hexagonal Al3NiCoIrZr3 in P-6, (0001) plane strained biaxially by +2.4% by DFT (r2SCAN) -> lattice parameter a 7.173 Å, c 3.308 Å, mass per unit volume 7.484 g/cm^3, mean nearest-neighbour distance 2.574 Å, d_min(Zr–first shell) 2.671 Å, longest Zr bond length in the first coordination shell 3.067 Å
tetragonal Mn2B (dimanganese boride) in I4/mcm by DFT (r2SCAN) -> atomic volume 8.6 Å³ per atom [measured: volume = 9.29 Å³/atom (diffraction)]
tetragonal AlInS2 in I-42d by RPA@r2SCAN -> E − E(I4/mcm) 91.28 meV atom⁻¹
orthorhombic Sc4SbTe3 in Pmm2 by DFT-PBEsol -> wavenumber of the lowest-lying optical phonon at the Brillouin zone centre (negative if imaginary) 57.46 cm-1
monoclinic SiGe7 in Cm by r2SCAN-L (remark: doubtful: it includes the strain energy of another functional's geometry) -> E_form 0.02 eV per atom
Nb4Au in Fmmm, -2.4% uniaxial strain along [001] by DFT (r2SCAN) -> longest Au bond length in the first coordination shell 3.472 Å, average Poisson strain 1.022 %
hexagonal GaAu2Cd in P6_3/mmc by MN12-L -> calculated bandgap 0.00 eV
orthorhombic HgMg2Se2Te in Cmc2_1 by WC -> CBM effective mass 0.13 m₀
cubic SrBaKO6At in F-43m by DFT-PBEsol -> mass per unit volume 5.742 g/cm^3, mean nearest-neighbour distance 2.238 Å, lattice parameter a 8.704 Å, average nearest-neighbor distance at the 6-coordinate K site 2.376 Å
Zn6SSe2Te3 in Pm, -1.5% biaxial strain in the (001) plane by HSE06@PBE -> calculated bandgap 1.85 eV
MnPd2Al4 in R-3m, spins alternating (10-10) planes by hybrid DFT (HSE06) -> DOS near EF (about ±0.4 eV) 0.273 states/eV per atom, maximum atom-resolved spin moment 3.806 μ_B
monoclinic Co3FeTi12 in C2/m, (001) plane strained biaxially by -3% by DFT-PBEsol -> DOS near EF (about ±0.4 eV) 1.170 states/eV per atom, ΔE vs. the undeformed cell 20.44 meV atom⁻¹, average in-plane stress (tensile positive) -7.334 GPa
triclinic PdCo2Se4 in P1, P1 ordered phase by hybrid DFT (HSE06) -> calculated bandgap 0.00 eV
monoclinic GeTeS4 in P2/m by r2SCAN+D3(BJ) -> Voigt–Reuss–Hill shear modulus 19.30 GPa, Hill-averaged Young's modulus 48.83 GPa, ν_VRH 0.265
monoclinic AlIn4Mg4 in Cm by PET-OMAD-S (machine-learned potential) (remark: without LO-TO splitting) -> highest-frequency Γ mode without LO–TO splitting 213 cm-1
beta-CuRbC2 by DFT-PBEsol -> atomic volume 24.4 Å³ per atom [measured: volume = 24.47 Å³/atom (diffraction)]
LiFeS2 in I-42d by PET-OMat-S (machine-learned potential) -> E_form -0.65 eV per atom
orthorhombic In8As3Sb5 in C222, uniaxially strained by -2.4% along [100] by DFT (r2SCAN) -> atomic volume 25.6 Å³ per atom
orthorhombic MnCd3S3Se in Amm2 by DFT (LDA) -> CBM effective mass 0.09 m₀
monoclinic PbRuLaSi in P2_1/m by hybrid DFT (HSE06) -> atomic volume 22.1 Å³ per atom
orthorhombic ScLiTe2 in Pnnm by r2SCAN+D3(BJ) -> relative energy vs. P-3m1 ordering 37.40 meV atom⁻¹
CuAg3V4O12 in Immm by DFT-PBEsol -> longest Cu bond length in the first coordination shell 1.993 Å
tetragonal Pd6PtCr in P4/mmm by HSE03 -> DOS near EF (about ±0.2 eV) 0.827 states/eV per atom, spin polarization around the Fermi energy 58.51 %, maximum atom-resolved spin moment 3.687 μ_B
tetragonal CoPbBaGe2 in I4mm by r2SCAN+rVV10 -> atomic volume 22.2 Å³ per atom